With r2SCAN+rVV10, we obtain for HoPO4 (I41/amd) a bulk elastic modulus of 166 GPa. Measurements on it find a bulk modulus of 152 GPa (zircon, single crystal, 300 K, high-pressure single-crystal XRD). Calculations on europium iron garnet (Eu3Fe5O12) with r2SCAN+U yield a mean atomic volume of 12.3 Å^3/atom. Experiment gives it a volume of 12.20 Å³/atom (diffraction).